First-principles data

crystal & symmetry & system & functional & remark & result & measured \\
\hline
HgZn$_4$S$_3$Se$_2$ & Imm2, orthorhombic & (100) facet, 5.9 Å thick film & HSE06 & - & calculated minimum direct energy gap 2.568 eV & - \\
Hg2As3Br & C2/c & - & HSE06 & - & calculated minimum direct energy gap 1.789 eV & - \\
NaGeP & P6$_3$mc, hexagonal & - & HISS & - & calculated minimum direct energy gap 2.269 eV; m$_h$* (harmonic average over directions) 0.437 m_0 & - \\
BeCd$_2$SeTe$_2$ & Imm2, orthorhombic & - & TASK & - & calculated minimum direct energy gap 2.115 eV & - \\
InRhBr$_6$ & C2, monoclinic & sheet, 2-layer & r2SCAN+D3(BJ) & - & calculated minimum direct energy gap 2.010 eV & - \\
Pb$_2$CdS$_3$ & Imm2, orthorhombic & (100) facet, 10.6 Å thick film & HSE06 & - & calculated minimum direct energy gap 0.925 eV & - \\
Pb4SnSSe4 & I4/m & - & HSE06 & - & calculated minimum direct energy gap 0.541 eV & - \\
Mg3H4Si2O9 & P31m & - & HSE06+D3 & - & calculated minimum direct energy gap 6.293 eV & - \\
Sr2Si & Pnma & (110) surface, 8.6 Å film & PBEsol & doubtful: the gap is so narrow that the bands may be crossed or inverted & calculated minimum direct energy gap 0.089 eV & - \\
MgCd2Zn2Se5 & R3m & (11-20) surface, 6.2 Å film & HSE06 & - & calculated minimum direct energy gap 2.703 eV & - \\
Al$_3$As$_2$Sb & Pmn2$_1$, orthorhombic & - & PBEsol & - & calculated minimum direct energy gap 0.611 eV & - \\
RbPS$_3$ & Immm, orthorhombic & (110) facet, 10.7 Å thick film & HSE06 & - & calculated minimum direct energy gap 3.100 eV & - \\
Sn$_2$HfSiO$_6$ & R3, rhombohedral & - & rVV10 & - & calculated minimum direct energy gap 3.119 eV & - \\
KCN$_6$O$_2$ & P$\bar{1}$, triclinic & (010) facet, 12.1 Å thick film & HSE06 & - & calculated minimum direct energy gap 4.614 eV & - \\
ZrS$_2$ & - & (001) film, approximately 13 Å thick & HSE06 & - & calculated minimum direct energy gap 1.234 eV & - \\
CdGeBr4 & C2/m & sheet, 2 layers & HSE06 & - & calculated minimum direct energy gap 3.782 eV & - \\
BeCN$_2$ & I$\bar{4}$2d, tetragonal & (110) facet, 8.1 Å thick film & HSE06 & - & calculated minimum direct energy gap 5.994 eV & - \\
Cu2ZrSSeTe & C2/m & - & HSEsol & - & calculated minimum direct energy gap 1.118 eV & - \\
GaAl$_2$AsSb$_2$ & Cm, monoclinic & - & HSEsol & - & calculated minimum direct energy gap 1.547 eV & - \\
SrCaSn & F-43m & - & PBEsol & - & calculated minimum direct energy gap 0.528 eV & - \\
Y$_2$ScInN$_4$ & Pmm2, orthorhombic & - & HSE06 & - & calculated minimum direct energy gap 1.580 eV & - \\
RbK4CuSb2 & R-3m & (11-20) surface, 11.8 Å film & r2SCAN & - & calculated minimum direct energy gap 0.622 eV & - \\
CsRbTlSb & Imm2, orthorhombic & (100) facet, 4.6 Å thick film & HSE06 & - & calculated minimum direct energy gap 1.090 eV & - \\
SbS$_2$ & C2/m, monoclinic & sheet, 2-layer & r2SCAN+D3(BJ) & - & calculated minimum direct energy gap 2.039 eV & - \\
MgCN$_2$ & - & (11-20) film, roughly 8 Å in thickness, outermost Mg sites occupied by Cd & LDA & - & calculated minimum direct energy gap 2.781 eV & - \\
PtGaS & P21 & - & rev-vdW-DF2 & - & calculated minimum direct energy gap 0.306 eV & - \\
Li$_2$TeS$_3$ & P2$_1$/c, monoclinic & (001) facet, 3.8 Å thick film & sX-LDA & - & calculated minimum direct energy gap 2.386 eV & bulk Li2TeS3 (P21/c): band gap = 1.95 eV (powder, diffuse reflectance) \\
ScIn$_2$AlN$_4$ & I$\bar{4}$, tetragonal & (100) facet, 12.0 Å thick film & HSE06 & - & calculated minimum direct energy gap 0.814 eV & - \\
CaSb & R3m, rhombohedral & (11$\bar{2}$0) facet, 9.7 Å thick film & HISS & - & calculated minimum direct energy gap 0.549 eV & - \\
K$_2$CdSiTe$_4$ & I$\bar{4}$2m, tetragonal & (100) facet, 8.5 Å thick film & HSE06 & - & calculated minimum direct energy gap 2.559 eV & - \\
Na2ScO6I & R-3 & (11-20) surface, 5.5 Å film & PBEsol & - & calculated minimum direct energy gap 1.424 eV & - \\
Be$_2$H$_3$BO$_5$ & P1, triclinic & - & HSE06+D3(BJ) & - & calculated minimum direct energy gap 7.705 eV & - \\